{"formula": "ZrNbSi2Bi2", "sg": "P4mm", "xc": "DFT (PBEsol)", "V/N [Å³ per atom]": 20.0}
{"formula": "WMo4Al", "sg": "P-1", "xc": "hybrid DFT (HSE06)", "V/N [Å³ per atom]": 15.3}
{"formula": "Ti5AlSn2", "sg": "I4/mcm", "xc": "DFT (PBEsol)", "V/N [Å³ per atom]": 17.6}
{"formula": "ordered Ga0.75Al0.25As0.75Sb0.25", "sg": "Cm", "xc": "DFT (r2SCAN)", "V/N [Å³ per atom]": 24.3}
{"formula": "Sr2LaF8", "sg": "Immm", "xc": "PET-MAD-S 1.6 (machine-learned potential)", "V/N [Å³ per atom]": 13.5}
{"formula": "NaMnCl3", "sg": "R-3", "xc": "DFT (PBEsol)", "V/N [Å³ per atom]": 22.7, "measured": "volume = 23.36 Å³/atom (diffraction)"}
{"formula": "Hf2TiNi", "sg": "P4/mmm", "xc": "PET-OMat-S (machine-learned potential)", "V/N [Å³ per atom]": 17.8}
{"formula": "In3Sn", "sg": "Pm-3m", "xc": "DFT (PBEsol)", "V/N [Å³ per atom]": 25.9}